Calculations on TiKAs (space group P4/nmm, No. 129) with r²SCAN yield a density of 2.73 g/cm³, an energy above competing phases of 90 meV/atom, a cohesive energy of 3.51 eV/atom and a states at Fermi level of 0.69 per eV per atom.
With r²SCAN+U, we obtain for Ag₂Mg₂FeAs₃O₁₂ (space group C2/c, No. 15) (temperature: 300) (remark: without scattering by spins) a lattice thermal conductivity in its best direction at 300 K by the Boltzmann equation in r2SCAN+U of 2.23 W/(m K), a mean lattice thermal conductivity with one isotope of each element at 300 K by the Boltzmann equation in r2SCAN+U of 1.87 W/(m K), a lattice thermal conductivity along a at 300 K by the Boltzmann equation in r2SCAN+U of 2.05 W/(m K), a lattice thermal conductivity along b at 300 K by the Boltzmann equation in r2SCAN+U of 1.33 W/(m K) and a lattice thermal conductivity along c at 300 K by the Boltzmann equation in r2SCAN+U of 2.13 W/(m K).
Calculations on Ga₇Y₂La₅O₂₁ (space group R3, No. 146) with r²SCAN yield a largest longitudinal piezoelectric stress coefficient of 3.16 C/m², a largest longitudinal piezoelectric strain coefficient of 12.2 pC/N, a largest longitudinal piezoelectric voltage coefficient of 29.3 mV m/N, a largest piezoelectric shear coefficient of 11.3 pC/N, a hydrostatic piezoelectric coefficient of 10.3 pC/N and a largest coupling of a longitudinal thickness vibration of 8.8 %.
Calculations on YCaC (space group R3m, No. 160) (spin-orbit: if heavy) with r²SCAN yield a phonon-limited resistivity at 300 K along the best direction of 18.26 μΩ cm, a ratio of the highest to the lowest resistivity by direction of 8.77, a phonon-limited resistivity at 77 K by Ziman's formula in r2SCAN, with any correction for spin-orbit coupling of 2.77 μΩ cm, a rise of the phonon-limited resistivity with temperature at 300 K in r2SCAN, with any correction for spin-orbit coupling of 0.408 % per K, a Drude lifetime of the electrons at 300 K in r2SCAN, with any correction for spin-orbit coupling of 33.1 fs and a plasma energy in r2SCAN, with any correction for spin-orbit coupling of 2.39 eV.
Calculations on GeS2 (space group Cmmm) with r²SCAN+rVV10 yield a volume of 24 Å³ per atom. Experimentally, GeS2 (I-42d) has a volume of 22.88 Å³/atom (diffraction).
Calculations on Mo₃IrLiO₈ (space group P6₃mc, No. 186) with r²SCAN+U, harmonic yield a lowest optical phonon at Γ (negative if imaginary) by r2SCAN+U of 91 cm⁻¹, a highest phonon at Γ without the LO shift by r2SCAN+U of 811 cm⁻¹, a lowest phonon among the waves that double the cell (negative if imaginary) by r2SCAN+U of 56 cm⁻¹, a most imaginary phonon (negative, or 0 if there is none) by r2SCAN+U of 0 cm⁻¹, a top of the phonon spectrum by r2SCAN+U of 813 cm⁻¹ and a mean phonon frequency by r2SCAN+U of 423 cm⁻¹.
With GGA-PBEsol, we obtain for ThB₂N (space group R-3m, No. 166) a volume of 12 Å³ per atom.
Calculations on ScNb4C4N (space group P4/nmm) with anisotropic Eliashberg theory in r²SCAN yield a superconducting temperature by anisotropic Eliashberg theory in r2SCAN, with any correction for spin-orbit coupling of 11.1 K.
With perturbation theory (r²SCAN), we obtain for Sc₂Y₂Te₃Se₂S₂ (space group P2/m, No. 10) an electronic permittivity, as AMSET was given it of 8.1.
Calculations on SiC (space group P42/mnm) (carriers: holes, per-atom: 0.05) with r²SCAN yield a superconducting temperature with 0.05 holes per atom in r2SCAN of 0.0 K, a superconducting temperature by anisotropic theory with 0.05 holes per atom in r2SCAN of 0.0 K, an electron-phonon coupling λ with 0.05 holes per atom in r2SCAN of 0.27 and a logarithmic mean energy of the phonons that couple with 0.05 holes per atom in r2SCAN of 55.2 meV. Experiment gives SiC (3C, F-43m) a superconducting temperature of 1.4 K (heavily boron-doped bulk, effective B concentration above 1e21 cm-3, approximate).
With r²SCAN+rVV10, we obtain for MoO₂F (space group P4/mmm, No. 123) a formation energy of -2.3 eV per atom.
Calculations on Al₂O₃ (space group Cm, No. 8) with r²SCAN yield a static dielectric constant of 8. As measured, Al2O3 (hexagonal, R-3c) has a static permittivity of 9.4.
Calculations on Sb₃BO₆ (space group P2₁, No. 4) with HSE06, of the electrons alone, at long wavelengths yield a refractive index of 1.703 and a birefringence of 0.293.
With r²SCAN+rVV10, we obtain for a (21-30)-oriented TiRaS₃ surface (space group P6₃/mmc, No. 194) a work function of 4.8 eV.
With r²SCAN, we obtain for a (107)-oriented GaBa₂LiP₂Se surface (space group I-4m2, No. 119) (remark: may be polar) a surface energy of 0.6 J/m².
With Boltzmann equation in r²SCAN, we obtain for beta-Eu₂SiO₄ (temperature: 300) (remark: without scattering by spins) a mean lattice thermal conductivity in r2SCAN at 300 K of 1.66 W/(m K), a lattice thermal conductivity in its worst direction at 300 K by the Boltzmann equation in r2SCAN of 1.43 W/(m K) and a ratio of the best direction's lattice thermal conductivity to the worst's at 300 K by the Boltzmann equation in r2SCAN of 1.42.
Calculations on AlMgRbP₂ (space group P2/m, No. 10) (temperature: 300, mass of: Rb, mass: 39.1) with Boltzmann equation in r²SCAN, with Rb's mass set to 39.1 yield a share of the lattice thermal conductivity that is tunnelling between modes at 300 K by the Boltzmann equation in r2SCAN, with one element's mass changed of 2.17 %, a share of the heat-carrying phonons' scattering that is by four-phonon collisions at 300 K by the Boltzmann equation in r2SCAN, with one element's mass changed of 9.5 %, a free path beyond which half of the heat is carried at 300 K by the Boltzmann equation in r2SCAN, with one element's mass changed of 26.7 nm, a lattice thermal conductivity along a at 300 K by the Boltzmann equation in r2SCAN, with one element's mass changed of 6.18 W/(m K), a lattice thermal conductivity along b at 300 K by the Boltzmann equation in r2SCAN, with one element's mass changed of 8.04 W/(m K) and a lattice thermal conductivity along c at 300 K by the Boltzmann equation in r2SCAN, with one element's mass changed of 2.74 W/(m K).
Calculations on CdAu₂Pd₃ (space group C2/m, No. 12) with r²SCAN yield a shear modulus of 37 GPa and a Young's modulus of 103 GPa.
With strained cells' levels (r²SCAN, without spin-orbit coupling), we obtain for Sc₃Cu₅Se₇ (space group P3, No. 143) (temperature: 300, bands: hse06, carriers: electrons, doping: 19) an electrons' deformation potential of 1.0 eV.
Calculations on Ta₃SrO₈ (space group Cmmm, No. 65) with r²SCAN yield a volume of 13 Å³ per atom.
With r²SCAN, we obtain for InGa5N4 (space group P3m1) a spin polarisation of the current, negative for the minority spin of 0.00 %, a lowest plasma frequency of any direction of 0.37 eV, a highest plasma frequency of any direction of 5.20 eV, a resistivity times mean free path of 22.2 10⁻¹⁶ Ω m², a resistivity times mean free path, along the best axis of 14.9 10⁻¹⁶ Ω m² and a root-mean-square Fermi velocity of 6.66 10⁵ m/s.
With r²SCAN, we obtain for Al₄AuLaGe₂ (space group R-3m, No. 166) a bulk modulus of 88 GPa.
With r²SCAN, we obtain for CrCoMgS₄ (space group Imma, No. 74) a largest atomic moment of 2.73 μB, a magnetisation of 0.00 T and a lead of parallel spins over the best other order of -9 meV per magnetic atom.
With HSE06, we obtain for chalcopyrite BeSiN2 (space group I-42d) a volume of 8 Å³ per atom. Experimentally, BeSiN2 (Pna21) has a volume of 8.36 Å³/atom (diffraction).